First-principles data

beta-cristobalite SiO2 in I-42d, tetragonal, shear strain of +4.5% between the [100] and [001] directions by non-SCC DFTB (tight binding) => strain energy per atom 2.346 meV per atom, shear stress component 1.245 GPa
Nb3SnS5Se3 in P3m1, trigonal, external pressure of 1 GPa by TASK => near-Fermi-level density of states (DOS, window half-width ≈ 0.4 eV) 0.458 states/eV per atom
stibivanite (Sb2VO5) in C2/c, monoclinic, magnetic ordering: ferromagnetic by vdW-DF => cell volume per atom 16.6 Å^3/atom [measured: Sb2VO5 (C2/c): volume 14.76 Å³/atom (diffraction)]
TaNbTe in P4mm, tetragonal by DFT-LDA (remark: doubtful: it includes the strain energy of another functional's geometry) => enthalpy of formation -0.25 eV per atom
β-RbCrCl3 by r2SCAN meta-GGA => largest atomic spin magnetic moment 3.752 μB
CuAu-ordered InGaP2 in P-4m2, -1.2% biaxial strain in the (001) plane by CHGNet 0.3.0 (machine-learned potential) => strain energy per atom 0.803 meV per atom, average of the two in-plane principal stresses (tension taken as positive) -0.441 GPa
In5Ga3Te4Se4 in P3m1, trigonal by r2SCAN+D3(BJ) => computed E_g (direct) 0.332 eV
Mg4NiPtS8 in C2/m, -0.8% uniaxial strain along [100] by DFT (PBEsol) => strain energy per atom 0.281 meV per atom, uniaxial tensile stress (negative in compression) -0.556 GPa
Ga4P2AsSb in P3m1, trigonal, (0001) plane strained biaxially by +1.5% by r2SCAN meta-GGA => lattice parameter a 4.059 angstrom, c-axis lattice parameter 13.16 angstrom, mass density 4.755 g/cc, mean distance to the closest neighbouring atom 2.428 angstrom, min. P–1NN distance 2.361 angstrom, distance from P to its farthest first-shell neighbor 2.452 angstrom
Sr2ScFe3O9 in P-3m1, trigonal by PBEsol+DMFT => largest long-lived d-shell local moment in the paramagnetic state 4.015 μB, maximum equal-time d-shell moment 4.136 μB
La3Cu4Sn4 in I-43m, on the lattice of La3Cu4Ga4 by OFR2 => near-Fermi-level density of states (DOS, window half-width ≈ 0.4 eV) 0.581 states/eV per atom
VMoB3 in Amm2, orthorhombic, ordered Amm2 structure with 39% unlike-atom pairs by MACE-MPA-0 (machine-learned potential) => E − E(C2/m ordering) 14.70 meV per atom
Cr2TiTe2Se2 in Cm by DFT (PBEsol) => min. Ti–1NN distance 2.542 angstrom, distance from Ti to its farthest first-shell neighbor 2.810 angstrom
MoCo2Ti in I-4m2, tetragonal, external pressure of 10 GPa by WC => near-Fermi-level density of states (DOS, window half-width ≈ 0.2 eV) 1.025 states/eV per atom, Fermi velocity averaged over the Fermi surface 2.618 10⁵ m/s
La4Y2Ge3Se3 in C2/m, monoclinic by DFT (PBEsol) => enthalpy of formation -1.43 eV per atom
W2Mo2S5Te3 in P3m1, trigonal, under uniaxial strain of -2.4% in the [11-20] direction by BEEF-vdW => cell volume per atom 21.4 Å^3/atom
BaPdIrSi2 in I-4m2 by PET-OMat-S (machine-learned potential) => elastic tensor component C44 39.67 GPa, Poisson's ratio (Voigt–Reuss–Hill average) 0.283, longitudinal wave speed c_L in a polycrystal 3.599 km s⁻¹, isotropic aggregate V_S 1.979 km s⁻¹, Debye temperature from elastic constants 236.8 K
Al5N2P2As in I-4m2, tetragonal by DFT (PBEsol) => enthalpy of formation -0.64 eV per atom
AgAlGeO4 in C2, monoclinic by HSE12s => computed band gap E_g 3.31 eV
Ag3Rh3Ir6Al4 in Cm by DFT (PBEsol) => near-Fermi-level density of states (DOS, window half-width ≈ 0.4 eV) 0.859 states/eV per atom
Ga4Se4TeS in C2/m, monoclinic, at the lattice parameters of Sb4Se4TeS by r2SCAN+rVV10 => computed band gap E_g 0.00 eV
MgScTa in I4mm by r2SCAN meta-GGA => mass density 6.634 g/cc, mean distance to the closest neighbouring atom 2.930 angstrom, lattice parameter a 2.930 angstrom, c-axis lattice parameter 14.59 angstrom, avg. NN distance at the Ta site (12 neighbors) 3.039 angstrom
CuV2O6 in P-1, triclinic, under uniaxial strain of -2% in the [001] direction by DFT (PBEsol) (remark: doubtful) => electron band mass 3.09 m_0
Nb2NiAl3 in P63/mmc, hexagonal by MACE-MPA-0 (machine-learned potential) => lowest optical phonon frequency at Γ (imaginary shown as negative) 101.9 cm^-1
TaCr7 in I4/mmm, tetragonal, external pressure of 6 GPa by r2SCAN+SOC => near-Fermi-level density of states (DOS, window half-width ≈ 0.2 eV) 0.556 states/eV per atom
PbSn2HgSe4 in Imma, orthorhombic, ordered Imma structure with 62% unlike-atom pairs by DFT (PBEsol) => E − E(P2/m ordering) 0.437 meV per atom
MnCu2TeO6 in R3, rhombohedral by MACE-MPA-0 (machine-learned potential) => cell volume per atom 11.4 Å^3/atom
Ta6FeAl2 in P-62m, hexagonal, at the lattice parameters of Zr6FeAl2 by DFT (PBEsol) => near-Fermi-level density of states (DOS, window half-width ≈ 0.2 eV) 0.792 states/eV per atom
Ta2Nb3Ag in Cmmm, orthorhombic by HSE06 hybrid DFT => near-Fermi-level density of states (DOS, window half-width ≈ 0.2 eV) 0.836 states/eV per atom, G_H 54.00 GPa, E_VRH 146.6 GPa, Poisson's ratio (Voigt–Reuss–Hill average) 0.357, longitudinal wave speed c_L in a polycrystal 4.580 km s⁻¹, isotropic aggregate V_S 2.157 km s⁻¹
CuFeBi in P4/nmm, tetragonal, under uniaxial strain of +1.6% in the [001] direction by HSE06 hybrid DFT => near-Fermi-level density of states (DOS, window half-width ≈ 0.2 eV) 0.263 states/eV per atom, spin polarization ratio near the Fermi energy 2.16 %, largest atomic spin magnetic moment 3.101 μB
CdY in Pm-3m by optB88-vdW => B_0 61 GPa
Ru5Ni2Si2Ge2 in P3m1, trigonal by DFT-LDA => enthalpy of formation -0.20 eV per atom